[r²SCAN] Hf0.975Si0.025O2 in P21/c, random alloy: formation energy = -3.76 eV/atom
[r²SCAN] AgIn0.233Rh0.767O2 in R-3m, #166, configurationally random alloy: formation energy = -0.84 eV/atom
[r²SCAN] GdTa0.25Nb0.75O4 in C2/c, #15, configurationally random alloy: formation energy = -3.44 eV/atom
[r2SCAN+rVV10] Mg0.622Zn0.378Te in F-43m, random alloy: formation energy = -0.83 eV/atom
[r²SCAN] Mo3Si0.5Ga0.5 in Pm-3n, #223, configurationally random alloy: formation energy = -0.26 eV/atom
[r²SCAN] TiMn2P12 in C2/c, #15: formation energy = -0.40 eV/atom
[r²SCAN] HfZrAu2 in P4mm, #99: formation energy = -0.59 eV/atom
[r2SCAN+U] Ca6MoO8 in I4/mmm, #139: formation energy = -3.06 eV/atom
[r²SCAN] Lu2TiSnO7 in Fd-3m, #227, configurationally random alloy: formation energy = -3.19 eV/atom
[r²SCAN] Cu2Cd0.333Mg0.667SiSe4 in Pmn21, random alloy: formation energy = -0.58 eV/atom
[r2SCAN+U] Ba2Mn0.25Zn0.75ReO6 in Fm-3m, random alloy: formation energy = -2.52 eV/atom
[r²SCAN] MgAlRhO4 in Fd-3m, #227, configurationally random alloy: formation energy = -2.38 eV/atom
[r²SCAN] Cu2ZnSnS4 in Pmn21: formation energy = -0.57 eV/atom; vs experimental value: Cu2ZnSnS4 (I-4): formation enthalpy = -468 kJ/mol (at 298 K, by reaction calorimetry from simple sulphides)
[r2SCAN+rVV10] Ce2NiSiI2 in P3m1, #156: formation energy = -1.21 eV/atom
[r²SCAN] CuCo(PO4)2 in P21/m, #11: formation energy = -1.70 eV/atom
[r2SCAN+rVV10] ThH2I2 in R-3m, #166: formation energy = -1.08 eV/atom
[r2SCAN+U] GdTi0.875Ga0.125O3 in Pnma, #62, configurationally random alloy: formation energy = -3.48 eV/atom
[r²SCAN] YHf2N3 in P-3m1, #164: formation energy = -1.94 eV/atom
[r²SCAN] Ta5Ge0.75Ga2.25 in I4/mcm, random alloy: formation energy = -0.35 eV/atom
[r2SCAN+rVV10] Li2IBr·2H2O in Pmm2, #25: formation energy = -1.29 eV/atom
[r²SCAN] Ge0.722Si2.278N4 in P63/m, random alloy: formation energy = -1.01 eV/atom
[r2SCAN+rVV10] Sc2Se3 in P-3m1, #164: formation energy = -1.90 eV/atom
[r²SCAN] rhombohedral Al4C3 in R-3m: formation energy = -0.22 eV/atom; vs experimental value: formation enthalpy = -0.3097 eV/atom (hexagonal, 298 K)
[r²SCAN] V3Se3Te in C2/m, random alloy: formation energy = -0.91 eV/atom
[r2SCAN+rVV10] UTiSe4 in P2/m, #10: formation energy = -1.33 eV/atom
[r2SCAN+rVV10] Ag2ThI8 in C2/m, #12: formation energy = -0.69 eV/atom
[r²SCAN] BaRu6O12 in P4/n, #85: formation energy = -1.37 eV/atom
[r²SCAN] Nb2B3 in Cmcm, #63: formation energy = -0.82 eV/atom
[r²SCAN] Zr5Pt0.75Ir2.25 in P63/mcm, random alloy: formation energy = -0.84 eV/atom
[r²SCAN] cubic SrF2 in Fm-3m: formation energy = -4.24 eV/atom; vs experimental value: formation enthalpy = -1217.1 kJ/mol (cubic, 298 K)
[r²SCAN] Cu2Zn0.667Mg0.333SiSe4 in Pmn21, #31, configurationally random alloy: formation energy = -0.54 eV/atom
[r²SCAN] SnNb2O6 in C2/c: formation energy = -2.59 eV/atom